Simulation summary

Within PBE, Mo$_5$As$_4$ (I4/m, tetragonal) is found to have a volume per atom of 17 Å³/atom.

Within PBEsol, MgCd$_3$O$_4$ (Pm-3m, cubic) is found to have a volume per atom of 12 Å³/atom.

Within MACE-MPA-0 (machine-learned potential), Y$_3$InAs$_2$Br$_6$ (Fmmm, orthorhombic) is found to have a volume per atom of 32 Å³/atom.

Within PET-OMAD-S (machine-learned potential), NaHg$_2$SI (P4/mmm, tetragonal) is found to have a volume per atom of 29 Å³/atom.

D03 Fe$_3$Ni was studied in PBEsol, where its volume per atom equals 11 Å³/atom.

gamma-TiCu (P4/nmm) was studied in SevenNet-l3i5 (machine-learned potential), where its volume per atom equals 14 Å³/atom. Experimentally, it has a volume of 14.22 Å³/atom (diffraction).

TaNb$_3$N$_4$ (P-6m2, hexagonal) was studied in PBE, where its volume per atom equals 11 Å³/atom.

ZB GaAs was studied in PET-MAD-S 1.6 (machine-learned potential), where its volume per atom equals 23 Å³/atom. When it is measured, the volume is 22.59 Å³/atom (diffraction).